Calculated properties

Formula  Symmetry  Case  Functional  V/N [A^3/atom]  measured
In3Al3Se2Te4  Cm  -0.5% biaxial strain in the (001) plane  HSE06+D3  32.1  -
triclinic CuWO4  #2  +2% uniaxial strain along [001]  r²SCAN  11.3  unstrained CuWO4 (P-1): volume = 11.10 Å³/atom (diffraction)
Ta5Nb3  Im-3m  -  HSE06  18.0  -
Cs8AgAuBr6  #71  -  HSE06  51.0  -
Cd6S2Se3Te  #6  -1.6% uniaxial strain along [001]  Stillinger-Weber (force field)  27.4  -
Pb2Cd2SnS5  I4mm  +0.5% biaxial strain in the (110) plane  PBEsol  23.3  -
In4Te2SeS  R3m  -  r2SCAN+D3(BJ)  31.7  -
Au2MnGeSe4  I-42m  -  PET-OMat-S (machine-learned potential)  25.8  -
Cs2CoH4  I4/mmm  -  PBEsol  22.6  -
KBiSn2O6  #146  -  MACE-MPA-0 (machine-learned potential)  14.0  -
Fe7Pd  #47  -  EAM (force field)  12.0  -
Hf5Fe4Ga  #123  -  LDA  15.0  -